First-principles data

trigonal CuAlO2 (space group P3m1, No. 156), 4 GPa; DFT (PBE); average volume per atom: 11.0 A^3/atom [measured: CuAlO2 (R-3m) at ambient pressure: volume 10.04 Å³/atom (diffraction)]
hexagonal Cu5In (space group P-6m2, No. 187); DFT (PBEsol); cell length a: 2.737 Å; c lattice constant: 12.37 Å; ρ: 8.945 g cm⁻³; avg. NN distance rNN: 2.538 Å
orthorhombic TiWSi4 (space group F222, No. 22); optB86b-vdW; DOS near EF (about ±0.2 eV): 0.330 states/eV per atom
orthorhombic RuBi2 (space group Pnnm, No. 58), at the lattice parameters of RuSb2; DFT (r2SCAN); ΘD (elastic): 290.3 K
orthorhombic Ti2Mo2CN3 (space group Imm2, No. 44); DFT (PBEsol); average volume per atom: 9.8 A^3/atom
rosiaite-type PbSb2O6, (11-20)-plane biaxial strain: +1.5%, cell clamped out of plane; r2SCAN0; theoretical Eg^dir: 4.655 eV
B2 ScRu (space group Pm-3m, No. 221), 2 GPa; DFT (PBE); DOS near EF (about ±0.2 eV): 0.933 states/eV per atom; mean Fermi speed: 5.094 10⁵ m/s
tetragonal GeSc2Se2Te2 (space group I-4m2, No. 119); DFT (r2SCAN); hole effective mass (harmonic mean over directions): 0.220 m0
tetragonal SrCaGaTaO6 (space group I-4, No. 82), under biaxial strain of +3.6% in the (001) plane; PBE0@PBE; theoretical Eg^dir: 6.747 eV
monoclinic TeSe11 (space group C2, No. 5); PBE+D3(BJ); average volume per atom: 25.0 A^3/atom
orthorhombic BeBrCl (space group Pbam, No. 55), -3% uniaxial deformation along [001]; PBE+D3(BJ); minimum optical phonon frequency ω_min at the Γ point (imaginary modes negative): 32.91 cm⁻¹; mean electronic dielectric constant ε∞: 2.882; mean long-wavelength refractive index: 1.698
Zn2SSe (space group P3m1); revPBE+D3(BJ); average volume per atom: 20.8 A^3/atom
trigonal ScBN2 (space group P-3m1, No. 164); rVV10 (remark: without LO-TO splitting); highest-frequency Γ mode without LO–TO splitting: 887 cm⁻¹
Nb4P2O (space group P-6m2); DFT (PBEsol); average volume per atom: 15.4 A^3/atom
In2AlSb3 (space group P3m1); PET-OMat-S (machine-learned potential); average volume per atom: 34.3 A^3/atom
trigonal HfSSe (space group P-3m1, No. 164), P-3m1 atomic arrangement with 38% mixed pairs; DFT (r2SCAN) (remark: doubtful: it includes the strain energy of another functional's geometry); energy per atom referenced to the P3m1-ordered phase with 38% unlike pairs: -2.356 meV atom⁻¹
HfMnPb2Si2 (space group C2/m), on the lattice of NbMnPb2Si2; SCAN; DOS near EF (about ±0.2 eV): 0.503 states/eV per atom; spin polarization around the Fermi energy: -25.56 %; maximum spin magnetic moment on a single atom: 3.906 μ_B
tetragonal Sn5Cu3O8 (space group P4mm, No. 99), under biaxial strain of -2.25% in the (001) plane; rev-vdW-DF2; cell length a: 3.748 Å; c lattice constant: 18.39 Å; ρ: 5.863 g cm⁻³; avg. NN distance rNN: 2.095 Å; shortest O–neighbor distance in the first coordination shell: 1.920 Å; distance from O to its farthest first-shell neighbor: 2.237 Å
trigonal HgZnS2 (space group P3m1, No. 156); PBE+D3(BJ); ΘD (elastic): 219.3 K
monoclinic BaSb2 (space group P2_1/m, No. 11), +3% uniaxial deformation along [010]; DFT (PBE); cell length a: 5.192 Å; cell length b: 4.594 Å; c lattice constant: 9.453 Å; ρ: 5.723 g cm⁻³; avg. NN distance rNN: 3.164 Å; shortest Ba–neighbor distance in the first coordination shell: 3.549 Å
orthorhombic HfZrO4 (space group Pmmn, No. 59), under biaxial strain of +1% in the (001) plane; GLLB-SC (remark: doubtful); hole effective mass (harmonic mean over directions): 1.635 m0
SnBiScSe4, 2D sheet; DFT (PBE) (remark: doubtful); conduction band minimum below the vacuum level: 5.12 eV
rhombohedral CdZnTe2 (space group R3m, No. 160), under biaxial strain of -3.6% in the (0001) plane; DFT (PBE) (remark: without LO-TO splitting); highest-frequency Γ mode without LO–TO splitting: 171 cm⁻¹
monoclinic Fe3CoB4 (space group Pm, No. 6), -2% uniaxial deformation along [001]; DFT (r2SCAN); magnetic moment per atom: 0.66 Bohr magnetons per atom